First-principles data

LiTiWSbO8 [P-421m]
functional: DFT-r2SCAN
ΔHf: -2.36 eV atom⁻¹

orthorhombic CoTe2 [Pnnm]
functional: r2SCAN+rVV10
volume: 22.0 Å³ per atom
observed: volume = 21.60 Å³/atom (diffraction)

B2 TaMo(110) slab
functional: DFT-r2SCAN
work function Φ: 4.67 eV

rhombohedral HgTiTeO6 [R3]
functional: DFT-r2SCAN
bulk modulus: 154 GPa

hexagonal LiFeO2 [P63mc], ion: Li, by: vacancy, directions: 1
functional: HSE06 (on a learned potential's structures, which DFT didn't relax again where its forces were small, with any size correction from that potential's own relaxations, and in HSE06's lattice)
HSE06 migration energy for vacancy-mediated Li diffusion along the most favorable pathway: 0.20 eV

tetragonal Hf3SiO8 [I-42m]
functional: DFT-HSE06
calculated VBM–CBM gap: 6.30 eV

monoclinic RuSi2(20-1) slab [C2/m]
functional: DFT-r2SCAN
work function Φ: 5.10 eV

tetragonal AgBe2AlTe4 [I-4]
functional: r2SCAN+rVV10
calculated VBM–CBM gap: 1.96 eV